First-principles data

Compound, Space group, Case, Theory, Volume [Å³/atom], experimental value
ordered Ga0.25Al0.75P0.5As0.5, No. 160, -, DFT-HSE06, 21.7, -
ZrSn2S4Se2, No. 8, +1.5% (010) biaxial strain, HSE06+D3(BJ), 23.5, -
ordered ZnS0.25Te0.75, No. 121, -, PBEsol+D3, 25.5, -
Sb4Se3, No. 166, -, r2SCAN+D3(BJ), 28.3, -
BaFe2PAs, No. 107, uniaxially strained by +0.75% along [100], DFT-r2SCAN, 18.6, -
PdPtSb2, No. 164, -, DFT-HSE06, 20.5, -
Ti5Ir, No. 65, -, DFT-r2SCAN, 16.2, -
ordered Sc0.25In0.5Al0.25N, No. 38, at p = 4 GPa, DFT-r2SCAN, 13.6, -
P2S3, No. 62, -, HSE06+D3(BJ), 19.0, -
Ge2N2O, No. 36, -, DFT-PBEsol, 13.9, volume 13.68 Å³/atom (diffraction)
TiAlRu2, No. 12, -, GAM, 14.0, -
ordered BaCdZn0.5Hg0.5Au2, No. 21, -, r2SCAN+SOC, 25.0, -
Ti2Ge, No. 140, -, PET-OMat-S (machine-learned potential), 16.4, -
ordered PbHg2S0.5Te2.5, No. 156, -, DFT-r2SCAN, 37.0, -
ordered Mg0.25Zn0.75Se0.75Te0.25, No. 38, +3% (001) biaxial strain, DFT-PBEsol, 25.2, -
β-BiAsO4, -, -, r2SCAN+rVV10, 12.5, volume 12.58 Å³/atom (diffraction)